Q: What does r2SCAN+U give for monoclinic Ca₄Mn₃O₁₂Sn (P2₁/c, monoclinic)?
A: The volume is 10.9 Å³ per atom.

Task: estimate the GGA-PBE result for monoclinic ScSi₃Zr₂ (P2₁/m, monoclinic).
Answer: formation energy -0.90 eV per atom

Q: What does r²SCAN give for beta-dimolybdenum nitride?
A: The shear modulus is 92.4 GPa and the Young's modulus is 253 GPa.
In experiments on Mo2N (fcc, Fm-3m), the Young's modulus is 401 GPa (film, nanoindentation).

Q: What does HSE give for RbBiS2 (P63/mmc)?
A: The calculated least direct gap is 2.32 eV.

Task: estimate the HSE result for hexagonal BaP₂Zn₂ (P6₃/mmc, hexagonal).
Answer: calculated least direct gap 1.06 eV

Task: estimate the G0W0 with spin-orbit coupling result for NaTaN2 (R-3m).
Answer: calculated band gap 2.24 eV

Task: estimate the HSE result for monoclinic Ge₂SSe (P2₁/m, monoclinic).
Answer: calculated least direct gap 1.57 eV
Experiment gives Ge2SSe (alloy, Pnma) a smallest direct gap of 1.38 eV (polarised absorption and photoreflectance).

Task: estimate the r²SCAN result for NbCo4Pt5 (Pmmm).
Answer: volume 13.9 Å³ per atom

Q: What does GGA-PBE give for monoclinic Nb₃Os₅Si₄ (Pm, monoclinic)?
A: The density is 12.57 g/cm³, the energy above competing phases is 41 meV/atom, the cohesive energy is 7.22 eV/atom and the states at Fermi level is 0.58 per eV per atom.

Q: What does PBE0 give for K2C3O4F6 (Cm)?
A: The calculated least direct gap is 8.36 eV, the density is 1.98 g/cm³ and the energy above competing phases is 23 meV/atom.

Q: What does r2SCAN+rVV10 give for demicheleite-(I) (bismuth sulfoiodide)?
A: The volume is 33.7 Å³ per atom.
Measurements on it find a volume of 29.62 Å³/atom (diffraction).

Task: estimate the r²SCAN result for Eu3Ag2 (P4/mbm).
Answer: density 7.26 g/cm³, energy above competing phases 2 meV/atom, cohesive energy 2.71 eV/atom and states at Fermi level 0.84 per eV per atom

Task: estimate the r²SCAN result for trigonal CaMg₃P₄Zn₂ (P3̄m1, trigonal).
Answer: formation energy -0.80 eV per atom

Q: What does r²SCAN give for rhombohedral B₂GeO₆Sr (R3̄, rhombohedral)?
A: The density is 4.26 g/cm³, the energy above competing phases is 14 meV/atom and the cohesive energy is 6.10 eV/atom.

Q: What does r2SCAN+rVV10 give for monoclinic AsAt₃Cd₃ (Pm, monoclinic)?
A: The magnetic moment is 0.00 μB per atom.

Q: What does r²SCAN give for tetragonal Li₂O₄ScY (I4̄m2, tetragonal)?
A: The formation energy is -3.17 eV per atom.

Task: estimate the r2SCAN+U result for monoclinic Ca₃MnO₄ (P2/c, monoclinic).
Answer: volume 13.0 Å³ per atom

Task: estimate the r2SCAN+U result for tetragonal sodium ferrite (I4̄2d, tetragonal).
Answer: largest atomic moment 3.70 μB, magnetisation 0.00 T and lead of parallel spins over the best other order -280.6 meV per magnetic atom
Experiment gives NaFeO2 (R-3m) a saturation moment per atom of 1.25 μB (in a saturating field, pulsed-field magnetization to 25 T). Experiment gives NaFeO2 (β, Pna21) an ordered moment of 4.2 μB (for Fe, 290 K).

Task: estimate the HSEsol result for cubic Mg₃Se₄Zn (Pm3̄m, cubic).
Answer: formation energy -1.21 eV per atom

Q: What does r²SCAN give for rhombohedral H₄MnTi (R3̄m, rhombohedral)?
A: The magnetic moment is 0.00 μB per atom.

Q: What does r2SCAN+rVV10 give for Mo3TeSe4S (P3m1)?
A: The density is 6.73 g/cm³, the energy above competing phases is 29 meV/atom, the cohesive energy is 4.51 eV/atom and the states at Fermi level is 0.03 per eV per atom.

Q: What does r²SCAN give for Ba2GdCu3O7 (Pmmm)?
A: The largest atomic moment is 6.88 μB, the magnetisation is 0.00 T, the size of the spin polarisation at Fermi level is 0.0 % and the lead of parallel spins over the best other order is -53 meV per magnetic atom.
Experiment gives it an ordered moment of 7.4 μB (for Gd, neutron diffraction).

Task: estimate the HSE result for cubic perovskite F₃PdRb.
Answer: magnetic moment 0.00 μB per atom

Q: What does r²SCAN give for tetragonal Pd₂SnV (I4/mmm, tetragonal)?
A: The largest atomic moment is 2.32 μB, the magnetisation is 0.00 T, the size of the spin polarisation at Fermi level is 0.0 % and the lead of parallel spins over the best other order is -128.3 meV per magnetic atom.